- triclinic Mg15N24PbTa8 in P1: r²SCANh theoretical bandgap 2.74 eV
- rhombohedral HOSc in R-3m: DD-r²SCANH E_g^dir − E_g (DD-r2SCANH) 0.77 eV
- cubic AlCuLiMg in F-43m: r²SCAN, harmonic frequency of the lowest-lying optic mode at the Brillouin-zone centre (r²SCAN, imaginary taken as negative) 179 cm⁻¹, r2SCAN frequency of the highest-lying Γ phonon before the LO-TO correction 421 cm⁻¹, ω_min at cell-doubling q-points (r2SCAN, negative if imaginary) 106 cm⁻¹, frequency of the leading phonon instability in r²SCAN (negative, 0 if no mode is unstable) 0 cm⁻¹, highest lattice vibrational frequency from the r2SCAN meta-GGA 438 cm⁻¹, average phonon frequency (r2SCAN) 245 cm⁻¹
- MgHg3Cd8S12 in P1: HSEsol theoretical bandgap 1.71 eV
- (321) tetragonal Al3TaZr4 surface in I4/mcm: r²SCAN vacuum work function 3.95 eV
- triclinic Al16Ba7HoO32 in P1: r²SCAN0 crystal density 4.23 g cm⁻³, formation energy with respect to competing phases 50 meV/atom
- rhombohedral Ba3O8P2 in R-3m, point defect F_{O}: the study of a defect (r²SCAN, against HSE06's band edges) defect formation energy at mid-gap under the most favorable growth conditions 1.26 eV
- orthorhombic CdCu2GeSe4 in Pmn21: HSE06 theoretical minimum direct band gap 0.98 eV, theoretical fundamental gap including spin–orbit effects 0.92 eV; vs experimental value: band gap = 1.2 eV (orthorhombic)
- rhombohedral As2Pb3 in R-3m, compare: elements: PBEsol E_g (PBEsol) 0.00 eV
- rhombohedral BiLiS2 in R-3m: r²SCAN+rVV10 static relative permittivity ε_r screening a point charge 90.0
- T2-Al2C2Mg: HSEsol mean atomic volume 11.2 A^3/atom; vs experimental value: volume = 11.49 Å³/atom (298 K, diffraction)
- Mn3FeGe2 in Amm2: r²SCAN+rVV10 magnetization M 0.00 μB/atom
- CaLaCu3 in Cmcm, (010) surface: the study of adsorption in HSE06 (starting from r²SCAN's structures) ΔE_H* (HSE06) -0.465 eV
- rhombohedral CTh2 in R-3m: r²SCAN+rVV10 magnetization M 0.05 μB/atom
- monoclinic Ga7La24O48Sb in Cm: r²SCANh theoretical bandgap 3.47 eV
- triclinic Ba16CdI48Mn7 in P-1: r²SCAN+U+rVV10 mean atomic volume 40.0 A^3/atom